DFT results

Within DFT-r2SCAN, Hg4SnTe4Se (Cm) is found to have a volume of 35 Å³/atom.

SnGeSi3 (C2/m) was studied in GFN1-xTB (tight binding) (remark: without LO-TO splitting), where its top optical phonon equals 446 cm-1.

orthorhombic InSb (No. 63) (at 2 GPa) was studied in DFT-HSE06, where its calculated band gap equals 0.0 eV. As measured, InSb (F-43m) at ambient pressure has a band gap of 0.16 eV.

Within ωB97X, monoclinic K4CuAgSbBi (No. 8) (+1% uniaxial strain along [001]) is found to have a calculated smallest direct gap of 5.597 eV.

tetragonal Ga5H9 (No. 107) (at 0.5 GPa) was studied in GW (G0W0 from PBEsol), where its calculated smallest direct gap equals 4.099 eV and its median energy of the optical transitions equals 7.058 eV.

Within r2SCAN+rVV10, SnTe (Pnma) (+1.6% biaxial strain in the (100) plane) is found to have a lattice constant a of 12.18 Å, a lattice constant b of 4.497 Å, a lattice constant c of 4.853 Å, a density of 6.153 g/cm³, a mean distance to the nearest neighbour of 2.951 Å and a shortest distance from Te to its first shell of neighbours of 2.951 Å. When unstrained SnTe (Fm-3m) is measured, the density is 6.45 g/cm³ (298 K).

Within evGW@r2SCAN, orthorhombic MoO3 (No. 63) (+2% uniaxial strain along [100]) is found to have a calculated smallest direct gap of 1.788 eV. Experimentally, MoO3 (orthorhombic alpha-MoO3, Pnma) has a smallest direct gap of 3.2 eV (nanostructure, diffuse reflectance spectroscopy).

monoclinic Mo2TiPtSe8 (No. 10) (at 2 GPa) was studied in vdW-DF2, where its calculated band gap equals 0.0 eV.

Within PBEsol+SOC, Cu4NiCd (P4/mmm) (on the lattice of Pt4NiCd) is found to have a density of states within about 0.2 eV of the Fermi level of 0.473 states/eV per atom.

tetragonal CsHBr2 (No. 140) (on the lattice of TlHBr2) was studied in DFT-HSE06, where its calculated smallest direct gap equals 6.205 eV.

TaRh (Pm-3m) (on the lattice of ScRh) was studied in HISS, where its density of states within about 0.2 eV of the Fermi level equals 1.003 states/eV per atom and its mean Fermi velocity equals 5.640 10⁵ m/s.

Within rMS-RPBEl, Au4AlGa (Pmc21) (remark: doubtful: it includes the strain energy of another functional's geometry) is found to have an energy of formation of -0.3 eV/atom.

Within MACE-MPA-0 (machine-learned potential), BaAg2PbSSe3 (Cm) is found to have an energy of formation of -0.6 eV/atom.

orthorhombic Y3Ni4Ge4 (No. 71) was studied in r2SCAN+rVV10, where its density of states within about 0.4 eV of the Fermi level equals 0.549 states/eV per atom.

Within RPA@r2SCAN, trigonal PdNi2Cu2In (No. 156) (remark: doubtful: it includes the strain energy of another functional's geometry) is found to have an energy of formation of -0.1 eV/atom.

Within r2SCAN+rVV10, hexagonal Ni3N (No. 182) (+1% biaxial strain in the (10-10) plane) is found to have a density of states within about 0.2 eV of the Fermi level of 0.575 states/eV per atom.